Computed values

| formula | symmetry | case | theory | result | experiment |
|---|---|---|---|---|---|
| LaPtSi | I4_1md | - | r²SCAN | lowest principal value of ρe-ph at 300 K from the r2SCAN functional 114.09 uOhm cm; resistivity ratio of the least conductive to the most conductive direction at the r2SCAN level 1.1; ρph(77 K) from Ziman's formula with r2SCAN 21.40 uOhm cm; temperature coefficient of the phonon-limited resistivity at 300 K 0.36 % per K; Drude mean free time of electrons at 300 K from the r2SCAN functional 4.6 fs; unscreened plasma frequency ωp from the r²SCAN functional 3.01 eV | - |
| ScAlGe | Cmcm | - | GGA-PBEsol | calculated density 4.56 g/cm3; total DOS at the Fermi energy 0.33 per eV per atom | - |
| Li2TeO4 | Cmmm | - | r²SCAN | calculated minimum direct energy gap 3.16 eV | - |
| YNi2Si2 | I4/mmm | - | GGA-PBEsol | intrinsic (phonon-limited) resistivity along the easy transport direction at 300 K 11.60 uOhm cm; electrical resistivity anisotropy ratio (max/min) 1.77; 300 K nanowire resistivity for a square cross section 8 nm on a side 18.9 uOhm cm | - |
| hexagonal LiZnSb | - | - | r²SCAN | me* 0.29 m_e | - |
| NbTeI | R3m | - | r2SCAN+rVV10 | formation enthalpy -0.61 eV per atom | - |
| SnO | Pmn2_1 | - | r2SCAN+rVV10 | lowest optical phonon frequency 103 cm^-1; highest Γ-point phonon frequency including LO–TO splitting 629 cm^-1; total hyperbolic bandwidth 310 cm^-1 | - |
| Rb3GeS3 | C2/m | - | r2SCAN+rVV10 | calculated density 3.30 g/cm3; signed distance to the hull of all other phases (positive above) -20 meV atom⁻¹; cohesive energy per atom 3.48 eV per atom | - |
| Cs4NaThP3 | C2/m | temperature: 300 | Boltzmann equation in PET-MAD, on a structure that the potential relaxed and DFT didn't | average lattice thermal conductivity at 300 K from the Boltzmann transport equation with a machine-learned potential 0.35 W/m-K; κL along the highest-κL direction (BTE, MLIP, 300 K) 0.44 W/m-K; κL along the lowest-κ direction at 300 K (MLIP, BTE) 0.29 W/m-K; max/min LTC anisotropy at 300 K (MLIP-BTE) 1.52; mean lattice contribution to the thermal conductivity at 300 K with all elements monoisotopic (Boltzmann equation, machine-learnt potential) 0.35 W/m-K; average fractional linewidth Γ/ω at T = 300 K from the phonon BTE with an ML potential 6.1 % | - |
| TaS2 | C2/m | - | r2SCAN+rVV10 | formation enthalpy -1.19 eV per atom | TaS2 (P63/mmc): formation enthalpy -354 kJ/mol (powder, Kubaschewski's thermochemical tables) |
| KPt2P2 | I4/mmm | - | r²SCAN | energy width of the hyperbolic regime 1.03 eV; chroma C* 12; L* colour parameter 59; CIELAB a* 5; b* (yellowness/blueness) -11; smallest eigenvalue of the plasma frequency tensor 1.07 eV | - |
| Sr2BiSbO6 | R-3 | - | r²SCAN | formation enthalpy -2.22 eV per atom | - |
| Sr2YVO6 | P2_1/c | - | r²SCAN | formation enthalpy -3.19 eV per atom | - |
| SrSn3Sb4 | Pm-3m | wavelength: 633, thickness: 10 | PBE, from the optical spectrum | Drude plasma energy ħω_p 4.84 eV | - |
| MgRh2Si2 | I4/mmm | - | r²SCAN | total magnetic moment per atom 0.00 μ_B/atom | - |
| ScAgCdP2 | P3m1 | - | r2SCAN+rVV10 | formation enthalpy -0.63 eV per atom | - |
| ThBr2Cl2 | C2/m | - | r2SCAN+rVV10 | calculated density 4.63 g/cm3; signed distance to the hull of all other phases (positive above) 46 meV atom⁻¹; cohesive energy per atom 4.62 eV per atom | - |
| KHTe | Amm2 | - | r2SCAN+rVV10 | total magnetic moment per atom 0.00 μ_B/atom | - |
| Li5Hg2Bi5 | P4mm | - | r2SCAN+rVV10, for the best-conducting or the mean polarisation | ħω_p of the lowest plasmon (most conductive polarisation or polarisation average) 12.32 eV | - |
| Hg2InSe3Br | P1 | - | r2SCAN+rVV10 | total magnetic moment per atom 0.00 μ_B/atom | - |
| LiOCN | R3m | - | HSE | calculated minimum direct energy gap 6.44 eV | - |
| TlNbOBr4 | C2 | - | r2SCAN+rVV10 | me* 1.04 m_e | - |
| TiMo2AlC2 MAX phase | - | - | r²SCAN | 300 K resistivity of 8-nm-wide square nanowires calculated with the r²SCAN functional 55.6 uOhm cm | - |
| Li2Pd3Cu | P-3m1 | - | r²SCAN | calculated density 8.06 g/cm3; signed distance to the hull of all other phases (positive above) 49 meV atom⁻¹; cohesive energy per atom 3.51 eV per atom; total DOS at the Fermi energy 0.36 per eV per atom | - |